Calculated properties

At the MACE-MPA-0+D3(BJ) (machine-learned potential) level, NaCl-type magnesium selenide shows a volume of 19.9 Å³/atom.
At the EAM (force field) level, Fe₂PtNi (space group Pmmm, #47) shows a volume of 11.8 Å³/atom.
At the DFT-PBE level, Zn₄Hg₄S₄TeSe₃ (space group P3m1, #156) shows a volume of 25.9 Å³/atom.
At the PET-OMat-S (machine-learned potential) level, Ta2NbAl9 (space group C2/m) shows a volume of 16.0 Å³/atom.
At the MACE-MPA-0+D3(BJ) (machine-learned potential) level, Ba₂SnPbO₆ (space group P4/mmm, #123) shows a volume of 15.3 Å³/atom.
At the MACE-MPA-0 (machine-learned potential) level, Ti₂NbN₃ (space group Immm, #71) shows a volume of 10.0 Å³/atom.
According to PBEsol+D3(BJ), BiSbTe₃ (space group R3m, #160) has a volume of 31.6 Å³/atom.
According to optB88-vdW, Sn₃SiGe₄ (space group P-43m, #215) has a volume of 28.4 Å³/atom.
At the CHGNet 0.3.0 (machine-learned potential) level, potassium chromium disulfide (KCrS₂) (space group R-3m, #166) shows a volume of 21.0 Å³/atom. In the lab, it shows a volume of 19.99 Å³/atom (diffraction).
According to PBEsol+D3, CuAu-ordered Ga₂AsP has a volume of 21.4 Å³/atom.
According to DFT-PBEsol, A15 Ta₃Sn has a volume of 18.2 Å³/atom. In experiments on it, the volume is 18.36 Å³/atom (diffraction).
According to DFT-PBEsol, indium monotelluride (InTe) (space group I4/mcm, #140) has a volume of 30.2 Å³/atom. As measured, InTe (Fm-3m) has a volume of 29.22 Å³/atom (diffraction).
According to rev-vdW-DF2, CuSnO2 (space group P4mm) has a volume of 15.5 Å³/atom.
At the DFT (LDA) level, MgZn₂O₃ (space group Cm, #8) shows a volume of 11.5 Å³/atom.
At the PBEsol+D3(BJ) level, magnesium arsenide (Mg₃As₂) (space group Pn-3m, #224) shows a volume of 22.5 Å³/atom. As measured, it has a volume of 22.70 Å³/atom (diffraction).
According to PET-OMat-S (machine-learned potential), NbCd3 (space group Pm-3m) has a volume of 20.1 Å³/atom. In experiments on it, the volume is 18.72 Å³/atom (diffraction).
At the PBE+D4 level, Al₆As₃Sb₂P (space group Cm, #8) shows a volume of 24.4 Å³/atom.
At the SevenNet-0 (machine-learned potential) level, MgIn₂Sb (space group Cm, #8) shows a volume of 27.1 Å³/atom.
According to DFT-r2SCAN, Ag₂Mg₃Zn (space group P6₃/mmc, #194) has a volume of 19.0 Å³/atom.
At the PET-MAD-S 1.6 (machine-learned potential) level, WMoC (space group P21/c) shows a volume of 12.4 Å³/atom.
At the MACE-MPA-0 (machine-learned potential) level, LiNaAg₂O₂ (space group C2/c, #15) shows a volume of 14.8 Å³/atom.
According to MACE-MPA-0 (machine-learned potential), lithium zinc germanate (Li₂ZnGeO₄) (space group C2/m, #12) has a volume of 9.3 Å³/atom.
According to DFT (LDA), K₂LiAs (space group Cmcm, #63) has a volume of 27.9 Å³/atom.
According to DFT-PBEsol, CdZnGa₄O₈ (space group F-43m, #216) has a volume of 10.9 Å³/atom.
At the rigid-ion Morse (force field) level, pyrite-type germanium dioxide shows a volume of 8.9 Å³/atom. As measured, GeO2 (P42/mnm) has a volume of 9.22 Å³/atom (diffraction).
At the DFT-PBE level, Al₂NP (space group P3m1, #156) shows a volume of 15.3 Å³/atom.
At the PBE+D3(BJ) level, 1T-HfSe2 (space group P-3m1) shows a volume of 24.3 Å³/atom.
According to DFT-PBEsol, InGaSb₂ (space group P3m1, #156) has a volume of 31.6 Å³/atom.
At the EAM (force field) level, Fe₃Co₂Pt (space group P2/m, #10) shows a volume of 11.5 Å³/atom.
According to PET-OMat-S+D3(BJ) (machine-learned potential), Ga₂TeSe (space group P3m1, #156) has a volume of 27.1 Å³/atom.
At the DFT-PBEsol level, Ta3S2O2 (space group Pm) shows a volume of 16.2 Å³/atom.
At the DFT (LDA) level, NbMo3Se8 (space group Pmm2) shows a volume of 19.9 Å³/atom.